Computed values

crystal  space group  case  lab value  method  result
Ca2CoCuN2  No. 47  -  -  GGA-PBEsol  N(E) within ~0.4 eV of EF 0.433 states/eV per atom; highest spin moment of any atom 0.806 Bohr magnetons
tungsten diphosphide  No. 12  substitutional antimony impurity at the phosphorus site (Sb(P)) (6-fold site), 1/24 substitution  -  HSE06 hybrid DFT  N(E) within ~0.4 eV of EF 0.215 states/eV per atom
Sc2Fe3Ir  No. 166  neutral vacancy on the scandium sublattice (V(Sc)), 24-atom supercell  -  r2SCAN meta-GGA  N(E) within ~0.4 eV of EF 0.739 states/eV per atom; spin polarization near the Fermi level -39.50 %; total spin magnetic moment of the cell 27.5 Bohr magnetons; highest spin moment of any atom 2.803 Bohr magnetons
Zr2N  No. 141  substitutional arsenic impurity at the nitrogen site (As(N)), 1/10 substitution  -  MS1  N(E) within ~0.4 eV of EF 0.454 states/eV per atom
V5RuGe2  P-4m2  Cu substituting for Ru, 1 in 4  -  r2SCAN+rVV10  N(E) within ~0.4 eV of EF 0.645 states/eV per atom
BaYMnS4  No. 11  substitutional cesium impurity at the barium site (Cs(Ba)), 1/4 substitution  -  HSE06 hybrid DFT  N(E) within ~0.4 eV of EF 0.108 states/eV per atom; spin polarization near the Fermi level 99.70 %; total spin magnetic moment of the cell 15 Bohr magnetons; highest spin moment of any atom 3.626 Bohr magnetons
La2Pd3AlSi4  No. 115  -  -  r2SCAN+SOC  N(E) within ~0.4 eV of EF 0.326 states/eV per atom
Zr5Sn3N  P63/mcm  neutral Zr vacancy (8-fold site), 36-atom cell  -  HSE06 hybrid DFT  N(E) within ~0.4 eV of EF 0.453 states/eV per atom
Y4BiTe3  No. 65  -  -  GGA-PBEsol  N(E) within ~0.4 eV of EF 0.511 states/eV per atom
TiTaPtAl3  No. 38  substitutional iridium impurity at the platinum site (Ir(Pt)), 1/6 substitution  -  GGA-PBEsol  N(E) within ~0.4 eV of EF 0.513 states/eV per atom
Y4AsSe3  No. 139  substitutional lanthanum impurity at the yttrium site (La(Y)) (next to 2 As and 4 Se), 1/16 substitution  -  GGA-PBEsol  N(E) within ~0.4 eV of EF 0.418 states/eV per atom
MgTi2C  No. 166  -  -  optB88-vdW  N(E) within ~0.4 eV of EF 0.597 states/eV per atom
Rh4Cu5  I4/mmm  -  -  r2SCAN+rVV10+SOC  N(E) within ~0.4 eV of EF 1.037 states/eV per atom
HfWZn4  No. 216  neutral zinc-on-tungsten antisite defect (Zn(W)), 24-atom supercell  -  LAK  N(E) within ~0.4 eV of EF 0.343 states/eV per atom
alpha-iron(II) molybdate  No. 12  -  -  DFT-LDA  N(E) within ~0.4 eV of EF 0.402 states/eV per atom; spin polarization near the Fermi level -99.47 %; highest spin moment of any atom 3.527 Bohr magnetons
FePt6Cu  No. 123  substitutional zinc impurity at the iron site (Zn(Fe)), 1/4 substitution  -  r2SCAN meta-GGA  N(E) within ~0.4 eV of EF 0.774 states/eV per atom; spin polarization near the Fermi level -4.81 %; total spin magnetic moment of the cell 13.96 Bohr magnetons; highest spin moment of any atom 3.566 Bohr magnetons
Ruddlesden-Popper Sr3Fe2O7  -  -  ordered moment = 3.58 μB (for Fe, give or take 0.11, the in-plane moment of an elliptical helix, smaller along c, at 10 K, by neutron diffraction, on a single crystal)  r2SCAN meta-GGA  N(E) within ~0.4 eV of EF 0.136 states/eV per atom; spin polarization near the Fermi level 49.44 %; highest spin moment of any atom 3.317 Bohr magnetons
In3S4  P-1  -  -  mBEEF  N(E) within ~0.4 eV of EF 0.182 states/eV per atom
Ta3W2Mo3  No. 166  -  -  r2SCAN+SOC  N(E) within ~0.4 eV of EF 0.531 states/eV per atom
La2PdAu3Ge4  C222  -  -  HSE06 hybrid DFT  N(E) within ~0.4 eV of EF 0.331 states/eV per atom
Ba2TiRuO6  No. 123  neutral vacancy on the ruthenium sublattice (V(Ru)), 40-atom supercell  -  r2SCAN-L  N(E) within ~0.4 eV of EF 0.405 states/eV per atom
YPt2Cu  No. 123  neutral hydrogen at an interstitial site (H(i)), 32-atom supercell  -  HSE06 hybrid DFT  N(E) within ~0.4 eV of EF 0.152 states/eV per atom
Co4Pt6Ni2Cu3Au  No. 1  -  -  r2SCAN meta-GGA  N(E) within ~0.4 eV of EF 0.714 states/eV per atom; spin polarization near the Fermi level -53.90 %; highest spin moment of any atom 2.127 Bohr magnetons
Pd2Au  No. 139  substitutional cadmium impurity at the gold site (Cd(Au)), 1/9 substitution  -  HSE06 hybrid DFT  N(E) within ~0.4 eV of EF 0.661 states/eV per atom